First-principles data

1. calcite-type ScBO3 [R-3c], temperature: 300, mass of: B, mass: 45.0: Boltzmann equation in r²SCAN, with B's mass set to 45 share of the lattice thermal conductivity that is tunnelling between modes at 300 K by the Boltzmann equation in r2SCAN, with one element's mass changed 2.92 %, share of the heat-carrying phonons' scattering that is by four-phonon collisions at 300 K by the Boltzmann equation in r2SCAN, with one element's mass changed 3.5 %, free path beyond which half of the heat is carried at 300 K by the Boltzmann equation in r2SCAN, with one element's mass changed 32.8 nm, lattice thermal conductivity along a at 300 K by the Boltzmann equation in r2SCAN, with one element's mass changed 18.06 W/(m K), lattice thermal conductivity along b at 300 K by the Boltzmann equation in r2SCAN, with one element's mass changed 18.06 W/(m K), lattice thermal conductivity along c at 300 K by the Boltzmann equation in r2SCAN, with one element's mass changed 16.08 W/(m K)
2. Sm3MnGaS7 [P63]: r2SCAN energy of formation -1.88 eV/atom
3. MnP-type NiSi [Pnma]: r2SCAN product of λ and the phonons' mean square energy 195 meV², logarithmic mean energy of the phonons that couple in r2SCAN, with any correction for spin-orbit coupling 24.4 meV
4. Ni7Si [Fm-3m]: r2SCAN density 8.68 g/cm³, energy above competing phases 20 meV/atom, cohesive energy 4.85 eV/atom, states at Fermi level 0.85 per eV per atom
5. C15 NaPt₂ [Fd-3m]: r2SCAN net moment 0.00 μB/atom
6. orthorhombic cesium osmium oxide Cs₂OsO₅ [Fmm2], (110) facet: r2SCAN (remark: perhaps lowered by a distortion) surface energy 0.16 J/m2
7. Nb13In3 [Fm-3], (312) surface: r2SCAN work function 3.79 eV
8. cubic indium gallium arsenide In₃GaAs₄ [P-43m], (311) facet: r²SCAN+rVV10 surface energy 0.60 J/m2
9. monoclinic lanthanum bismuth oxide La₂BiO₅ [P2₁/c]: r2SCAN computed band gap 0.00 eV
10. cubic Cr4 S8 Si1 [F-43m]: r2SCAN shear modulus 38 GPa, Young's modulus 96 GPa
11. monoclinic As3 Na5 Si1 [P2₁/c]: r2SCAN lattice thermal conductivity in its best direction at 300 K by the Boltzmann equation in r2SCAN 0.78 W/(m K)
12. cubic Ag3 As1 O4 [P-43n]: r2SCAN volume 14.5 Å³/atom; vs experiment: volume 14.31 Å³/atom (diffraction)
13. MgZn2S3 [Cmc21]: r2SCAN largest coupling of a longitudinal thickness vibration 1.3 %, largest longitudinal piezoelectric strain coefficient 4.5 pC/N, largest longitudinal piezoelectric stress coefficient 0.34 C/m², largest transverse coefficient e31,f of a clamped film 0.32 C/m², largest longitudinal piezoelectric voltage coefficient 60.9 mV m/N, largest harvesting figure e31,f²/ε 1.4 GPa
14. cubic intermetallic Tb₃Ni₆Ga₂ [Im-3m]: r2SCAN bulk modulus 109 GPa
15. Hf3CoGe3 [C2/m]: r2SCAN volume 16.9 Å³/atom
16. tetragonal cerium platinum boride CePt₃B [P4mm]: r2SCAN bulk modulus 177 GPa; vs experiment: bulk modulus 155 GPa (synchrotron powder XRD in a diamond anvil cell with He)
17. tetragonal Ag1 As1 Cu2 Te4 [I-42m]: r²SCAN+rVV10 density 6.18 g/cm³, energy above competing phases 30 meV/atom, cohesive energy 3.09 eV/atom, states at Fermi level 0.15 per eV per atom
18. orthorhombic Ga1 La1 O1 Se2 [Pca2₁]: r2SCAN bulk modulus 56 GPa
19. tetragonal Sb2 Sc3 Te1 [I4/mmm], (001) facet: r2SCAN surface energy 0.51 J/m2
20. hexagonal intermetallic ZrNi₃Ga₂ [P6₃/mmc]: r2SCAN ratio of the second-greatest to the greatest of the three principal plasma energies 1, share of sunlight that a flat surface absorbs 45 %, transmittance of daylight through a film 200 nm thick 0.00 %, plasmonic quality −ε1/ε2 at 555 nm 0.00, reflectance at 555 nm 48 %, contrast of the reflectance between polarisations at 555 nm 6 points
21. O3-NaScO₂: PBEsol, with the gap widened to HSE06's electronic permittivity with the gap widened to HSE06's 3.4, static permittivity with the gap widened to HSE06's 16.2
22. triclinic lanthanum magnesium molybdenum oxide La₄MgMo₂O₁₂ [P-1], temperature: 300: Boltzmann equation in the hybrid HSE06 (remark: without scattering by spins) mean lattice thermal conductivity at 300 K by the Boltzmann equation in HSE06 1.76 W/(m K), lattice thermal conductivity in HSE06 at 300 K in the worst direction 1.43 W/(m K), ratio of the lattice thermal conductivity in HSE06 at 300 K in the best direction to that in the worst 1.43
23. tetragonal Cu6 Fe2 Pb3 S12 Zn1 [I-4]: r2SCAN (remark: the magnetic order is undecided) net moment 0.32 μB/atom
24. MgTi4O8 [F-43m]: PBEsol density 3.87 g/cm³, energy above competing phases 52 meV/atom, states at Fermi level 0.48 per eV per atom